First-principles data

Q: What does r2SCAN+rVV10 give for ZrSnPo (space group P4/nmm)?
A: The bare Drude plasma energy is 2.47 eV, the minimum unscreened ħω_p over polarizations is 0.91 eV, the absorptance averaged over the solar spectrum in the opaque limit is 51 %, the T_vis of a 10 nm film is 20 % and the avg. Im ε_inter for λ from 800 to 2500 nm is 13.

Q: What does r2SCAN give for BaZn₃Ga₂ (space group C2/m)?
A: The bare Drude plasma energy is 4.09 eV, the minimum unscreened ħω_p over polarizations is 3.24 eV, the lowest volume plasmon energy E_p is 11.52 eV, the absorptance averaged over the solar spectrum in the opaque limit is 37 %, the T_vis of a 10 nm film is 13 % and the spectral width of the indefinite-permittivity range is 0.00 eV.

Task: estimate the r2SCAN result for Y₃Mg₃RhPdCu (space group P6̄).
Answer: bare Drude plasma energy 3.29 eV, minimum unscreened ħω_p over polarizations 2.66 eV, lowest volume plasmon energy E_p 12.18 eV, localized surface plasmon resonance quality factor −ε_1/ε_2 at 633 nm 0.40, absorptance averaged over the solar spectrum in the opaque limit 35 % and T_vis of a 10 nm film 29 %

Task: estimate the r2SCAN result for Mn₂₃C₆ (space group Fm3̄m).
Answer: bare Drude plasma energy 1.33 eV, minimum unscreened ħω_p over polarizations 1.17 eV, lowest volume plasmon energy E_p 20.46 eV, absorptance averaged over the solar spectrum in the opaque limit 42 %, T_vis of a 10 nm film 17 % and avg. Im ε_inter for λ from 800 to 2500 nm 45

Q: What does r2SCAN give for LaScPt₂Zn (space group I4̄m2)?
A: The bare Drude plasma energy is 3.78 eV, the minimum unscreened ħω_p over polarizations is 3.49 eV, the lowest volume plasmon energy E_p is 11.95 eV, the localized surface plasmon resonance quality factor −ε_1/ε_2 at 633 nm is 0.19, the absorptance averaged over the solar spectrum in the opaque limit is 43 % and the T_vis of a 10 nm film is 41 %.

Q: What does r2SCAN give for Ti2Co (space group Cmcm)?
A: The bare Drude plasma energy is 3.26 eV, the minimum unscreened ħω_p over polarizations is 2.39 eV, the lowest volume plasmon energy E_p is 16.36 eV, the absorptance averaged over the solar spectrum in the opaque limit is 43 %, the T_vis of a 10 nm film is 19 % and the spectral width of the indefinite-permittivity range is 0.00 eV.

Q: What does r2SCAN give for MgCuIn₂ (space group P4mm)?
A: The bare Drude plasma energy is 8.91 eV, the minimum unscreened ħω_p over polarizations is 8.34 eV, the lowest volume plasmon energy E_p is 11.50 eV, the localized surface plasmon resonance quality factor −ε_1/ε_2 at 633 nm is 2.2, the absorptance averaged over the solar spectrum in the opaque limit is 13 % and the T_vis of a 10 nm film is 18 %.

Q: What does r2SCAN give for Ir₂TaAl (space group P4/mmm)?
A: The bare Drude plasma energy is 6.79 eV, the minimum unscreened ħω_p over polarizations is 6.74 eV, the absorptance averaged over the solar spectrum in the opaque limit is 44 %, the T_vis of a 10 nm film is 24 %, the spectral width of the indefinite-permittivity range is 0.00 eV and the avg. Im ε_inter for λ from 800 to 2500 nm is 5.2.

Q: What does r2SCAN give for VFePdPt (space group I4̄m2)?
A: The bare Drude plasma energy is 3.89 eV, the minimum unscreened ħω_p over polarizations is 3.63 eV, the lowest volume plasmon energy E_p is 22.57 eV, the absorptance averaged over the solar spectrum in the opaque limit is 39 %, the T_vis of a 10 nm film is 15 % and the spectral width of the indefinite-permittivity range is 0.00 eV.

Q: What does r2SCAN give for Cu₆AlSi (space group P4/mmm)?
A: The bare Drude plasma energy is 7.61 eV, the minimum unscreened ħω_p over polarizations is 7.22 eV, the lowest volume plasmon energy E_p is 18.08 eV, the localized surface plasmon resonance quality factor −ε_1/ε_2 at 633 nm is 1.1, the absorptance averaged over the solar spectrum in the opaque limit is 26 % and the T_vis of a 10 nm film is 38 %.

Task: estimate the r2SCAN result for ScTaAg (space group P4/nmm).
Answer: bare Drude plasma energy 3.59 eV, lowest volume plasmon energy E_p 11.78 eV, absorptance averaged over the solar spectrum in the opaque limit 46 %, T_vis of a 10 nm film 22 %, spectral width of the indefinite-permittivity range 0.00 eV and avg. Im ε_inter for λ from 800 to 2500 nm 25

Task: estimate the r2SCAN result for Ca₃In (space group P6₃/mmc).
Answer: bare Drude plasma energy 1.53 eV, lowest volume plasmon energy E_p 9.97 eV, localized surface plasmon resonance quality factor −ε_1/ε_2 at 633 nm 0.34, absorptance averaged over the solar spectrum in the opaque limit 45 %, T_vis of a 10 nm film 35 % and spectral width of the indefinite-permittivity range 0.00 eV

Q: What does r2SCAN+rVV10 give for MgIn₂Bi₂ (space group Cm)?
A: The bare Drude plasma energy is 3.09 eV, the minimum unscreened ħω_p over polarizations is 2.15 eV, the lowest volume plasmon energy E_p is 11.39 eV, the localized surface plasmon resonance quality factor −ε_1/ε_2 at 633 nm is 0.04, the absorptance averaged over the solar spectrum in the opaque limit is 37 % and the T_vis of a 10 nm film is 13 %.

Q: What does r2SCAN give for Ca₆Ga₂NF (space group Fm3̄m)?
A: The bare Drude plasma energy is 3.60 eV, the lowest volume plasmon energy E_p is 1.24 eV, the extent of the optically clear region above the plasmon energy is 0.00 eV, the absorptance averaged over the solar spectrum in the opaque limit is 61 %, the T_vis of a 10 nm film is 51 % and the avg. Im ε_inter for λ from 800 to 2500 nm is 1.6.

Q: What does r2SCAN give for Ca₆Al₂Bi (space group Immm)?
A: The bare Drude plasma energy is 1.92 eV, the minimum unscreened ħω_p over polarizations is 1.47 eV, the lowest volume plasmon energy E_p is 10.67 eV, the localized surface plasmon resonance quality factor −ε_1/ε_2 at 633 nm is 0.06, the absorptance averaged over the solar spectrum in the opaque limit is 46 % and the T_vis of a 10 nm film is 34 %.

Task: estimate the r2SCAN result for Hf₃Ga₂Al₂ (space group Immm).
Answer: bare Drude plasma energy 4.43 eV, minimum unscreened ħω_p over polarizations 2.63 eV, lowest volume plasmon energy E_p 16.50 eV, absorptance averaged over the solar spectrum in the opaque limit 45 %, T_vis of a 10 nm film 24 % and spectral width of the indefinite-permittivity range 0.00 eV

Task: estimate the r2SCAN+rVV10 result for SnSbAs (space group Imm2).
Answer: bare Drude plasma energy 6.70 eV, minimum unscreened ħω_p over polarizations 2.24 eV, lowest volume plasmon energy E_p 15.77 eV, localized surface plasmon resonance quality factor −ε_1/ε_2 at 633 nm 0.51, absorptance averaged over the solar spectrum in the opaque limit 28 % and T_vis of a 10 nm film 16 %

Q: What does r2SCAN give for SrAu₂Sn₂ (space group I4/mmm)?
A: The bare Drude plasma energy is 6.15 eV, the minimum unscreened ħω_p over polarizations is 4.76 eV, the lowest volume plasmon energy E_p is 11.94 eV, the localized surface plasmon resonance quality factor −ε_1/ε_2 at 633 nm is 1.3, the absorptance averaged over the solar spectrum in the opaque limit is 33 % and the T_vis of a 10 nm film is 49 %.

Task: estimate the r2SCAN result for Y2RhPtSi4 (space group Amm2).
Answer: bare Drude plasma energy 5.04 eV, minimum unscreened ħω_p over polarizations 3.00 eV, lowest volume plasmon energy E_p 17.17 eV, absorptance averaged over the solar spectrum in the opaque limit 42 %, T_vis of a 10 nm film 30 % and spectral width of the indefinite-permittivity range 0.00 eV

Q: What does r2SCAN give for Ba₂RhZn₆ (space group P3̄m1)?
A: The bare Drude plasma energy is 4.18 eV, the minimum unscreened ħω_p over polarizations is 3.92 eV, the lowest volume plasmon energy E_p is 10.19 eV, the localized surface plasmon resonance quality factor −ε_1/ε_2 at 633 nm is 0.40, the absorptance averaged over the solar spectrum in the opaque limit is 39 % and the T_vis of a 10 nm film is 34 %.

Task: estimate the r2SCAN result for YScNi₂Si₄ (space group Amm2).
Answer: bare Drude plasma energy 4.70 eV, minimum unscreened ħω_p over polarizations 3.95 eV, lowest volume plasmon energy E_p 17.39 eV, absorptance averaged over the solar spectrum in the opaque limit 46 %, T_vis of a 10 nm film 24 % and spectral width of the indefinite-permittivity range 0.00 eV

Task: estimate the r2SCAN+rVV10 result for La₃BiTe₂ (space group Cmmm).
Answer: bare Drude plasma energy 3.88 eV, minimum unscreened ħω_p over polarizations 3.59 eV, lowest volume plasmon energy E_p 10.51 eV, absorptance averaged over the solar spectrum in the opaque limit 61 %, T_vis of a 10 nm film 56 % and spectral width of the indefinite-permittivity range 0.00 eV

Task: estimate the r2SCAN result for V₂W₆Al (space group C2/m).
Answer: bare Drude plasma energy 3.28 eV, minimum unscreened ħω_p over polarizations 2.92 eV, absorptance averaged over the solar spectrum in the opaque limit 39 %, T_vis of a 10 nm film 15 %, spectral width of the indefinite-permittivity range 0.00 eV and avg. Im ε_inter for λ from 800 to 2500 nm 51

As measured, PtTe2 (P-3m1) has a plasma energy of 3.43 eV (in the basal plane, at 10 K, from infrared reflectivity, on a single crystal).
Q: What does r2SCAN+rVV10 give for PtTe2 (space group P63mc)?
A: The bare Drude plasma energy is 2.30 eV, the lowest volume plasmon energy E_p is 18.71 eV, the absorptance averaged over the solar spectrum in the opaque limit is 46 %, the T_vis of a 10 nm film is 21 %, the spectral width of the indefinite-permittivity range is 0.00 eV and the avg. Im ε_inter for λ from 800 to 2500 nm is 24.

Q: What does r2SCAN give for V₃MoFe₂ (space group P4/mmm)?
A: The bare Drude plasma energy is 5.18 eV, the lowest volume plasmon energy E_p is 13.18 eV, the absorptance averaged over the solar spectrum in the opaque limit is 39 %, the T_vis of a 10 nm film is 15 %, the spectral width of the indefinite-permittivity range is 0.00 eV and the avg. Im ε_inter for λ from 800 to 2500 nm is 37.

Q: What does r2SCAN give for Zr₆GaP₂ (space group P6̄2m)?
A: The bare Drude plasma energy is 2.37 eV, the minimum unscreened ħω_p over polarizations is 1.72 eV, the lowest volume plasmon energy E_p is 17.68 eV, the localized surface plasmon resonance quality factor −ε_1/ε_2 at 633 nm is 0.25, the absorptance averaged over the solar spectrum in the opaque limit is 44 % and the T_vis of a 10 nm film is 23 %.

Task: estimate the r2SCAN result for LaAu₄Ge₂ (space group Cmmm).
Answer: bare Drude plasma energy 5.44 eV, minimum unscreened ħω_p over polarizations 5.14 eV, lowest volume plasmon energy E_p 12.49 eV, localized surface plasmon resonance quality factor −ε_1/ε_2 at 633 nm 0.18, absorptance averaged over the solar spectrum in the opaque limit 38 % and T_vis of a 10 nm film 27 %

Task: estimate the r2SCAN+rVV10 result for LaGaBi₂ (space group P4/mmm).
Answer: bare Drude plasma energy 6.48 eV, minimum unscreened ħω_p over polarizations 4.44 eV, lowest volume plasmon energy E_p 13.09 eV, localized surface plasmon resonance quality factor −ε_1/ε_2 at 633 nm 0.61, absorptance averaged over the solar spectrum in the opaque limit 27 % and T_vis of a 10 nm film 23 %

Q: What does r2SCAN give for Cu6Zn5In (space group Cmmm)?
A: The bare Drude plasma energy is 8.65 eV, the minimum unscreened ħω_p over polarizations is 8.45 eV, the lowest volume plasmon energy E_p is 13.25 eV, the localized surface plasmon resonance quality factor −ε_1/ε_2 at 633 nm is 1.5, the absorptance averaged over the solar spectrum in the opaque limit is 22 % and the T_vis of a 10 nm film is 39 %.

Task: estimate the r2SCAN result for Ti3Ni2Ir2 (space group C2/m).
Answer: bare Drude plasma energy 2.91 eV, minimum unscreened ħω_p over polarizations 2.78 eV, lowest volume plasmon energy E_p 13.52 eV, absorptance averaged over the solar spectrum in the opaque limit 40 %, T_vis of a 10 nm film 14 % and spectral width of the indefinite-permittivity range 0.00 eV

Q: What does r2SCAN give for Pr₂Ni₂In (space group P4/mbm)?
A: The bare Drude plasma energy is 3.58 eV, the minimum unscreened ħω_p over polarizations is 3.24 eV, the lowest volume plasmon energy E_p is 12.73 eV, the localized surface plasmon resonance quality factor −ε_1/ε_2 at 633 nm is 0.09, the absorptance averaged over the solar spectrum in the opaque limit is 38 % and the T_vis of a 10 nm film is 22 %.

Q: What does r2SCAN give for Nb₂Ru₃Zn₂ (space group C2/m)?
A: The bare Drude plasma energy is 3.14 eV, the minimum unscreened ħω_p over polarizations is 2.77 eV, the lowest volume plasmon energy E_p is 13.42 eV, the absorptance averaged over the solar spectrum in the opaque limit is 43 %, the T_vis of a 10 nm film is 13 % and the spectral width of the indefinite-permittivity range is 0.00 eV.